N6ScTa3 in P1, No. 1
functional: DFT-r2SCAN
ΔEf: -1.37 eV/atom

Mo3O12Tl2Zn2 in P213, No. 198
functional: DFT-r2SCAN
ΔEf: -1.86 eV/atom

PbV2O6 in C2/c
functional: DFT-r2SCAN
ΔEf: -2.29 eV/atom
expt.: PbV2O6 (Pnma): formation enthalpy = -1842 kJ/mol (room-temperature solution calorimetry)

CsNd3Te4 in P63/mmc, No. 194
functional: r2SCAN+rVV10
ΔEf: -1.69 eV/atom

Mg2GeTe4 in I-4
functional: r2SCAN+rVV10
ΔEf: -0.56 eV/atom

AgGa2NaO4 in P21, No. 4
functional: DFT-HSE06
ΔEf: -1.59 eV/atom

Pt2Ta5 in I4/mmm, No. 139
functional: DFT-r2SCAN
ΔEf: -0.40 eV/atom

GeHfKNaO5 in P21, No. 4
functional: r2SCAN+rVV10
ΔEf: -2.60 eV/atom

B6Ba2Ni9 in R-3m, No. 166
functional: DFT-r2SCAN
ΔEf: -0.21 eV/atom

C2TiZr in R-3m, No. 166
functional: DFT-r2SCAN
ΔEf: -0.93 eV/atom

Be3NbN3 in P-6m2
functional: DFT-r2SCAN
ΔEf: -1.23 eV/atom

GaN (gallium nitride) in P63/mmc, No. 194
functional: DFT-r2SCAN
ΔEf: -0.41 eV/atom
expt.: GaN (P63mc): formation enthalpy = -130 kJ/mol (a quantity whose measured values have been debated)

Be10Co3Cu5Ga2O10 in P3m1, No. 156
functional: DFT-r2SCAN
ΔEf: -1.89 eV/atom

B16Bi7CsHf12 in P3m1, No. 156
functional: DFT-r2SCAN
ΔEf: -0.76 eV/atom

AsBaHfScSe3 in Pnma, No. 62
functional: DFT-r2SCAN
ΔEf: -1.79 eV/atom

BiO5Re in P212121, No. 19
functional: DFT-r2SCAN
ΔEf: -1.61 eV/atom